Calculated properties

Measurements on unstrained CdO (rocksalt, Fm-3m) find a highest zone-centre phonon of 262 cm⁻¹ (infrared measurements). When CdO (Fm-3m) (+1.2% biaxial strain in the (001) plane) is calculated with hybrid DFT (HSE06) (remark: without LO-TO splitting), the top optical phonon is 285 cm⁻¹.
When ScIn2AlN4 (C2/m) is calculated with DFT (r2SCAN), the hole mass (harmonic mean over directions) is 0.501 m_e.
When Rh5 Sn1 (R32, no. 155) is calculated with rSCAN, the density of states within about 0.2 eV of the Fermi level is 1.575 states/eV per atom.
When In2 S1 Sc2 (R-3m, no. 166) is calculated with DFT (r2SCAN) (remark: without LO-TO splitting), the top optical phonon is 359 cm⁻¹.
When calcium ferrate(VI) (CaFeO4) (I4_1/a, no. 88) is calculated with MS-PBEl, the hole mass (harmonic mean over directions) is 3.942 m_e and the largest spin moment on one atom is 1.157 μB.
Experiment gives InN (F-43m) a highest zone-centre phonon of 457 cm⁻¹ (film, Raman scattering). We ran DFT (PBEsol) on rock-salt indium(III) nitride (Fm-3m, no. 225) (+1% uniaxial strain along [111]) (remark: without LO-TO splitting) and found that its top optical phonon is 267 cm⁻¹.
When MgGeAs2 (I-42d) is calculated with DFT (LDA), the energy of formation is -0.24 eV per atom.
We ran hybrid DFT (HSE06) on Cd1 Ga1 S1 Sb1 (R3m, no. 160) (-1.6% biaxial strain in the (11-20) plane) and found that its calculated band gap is 0.90 eV.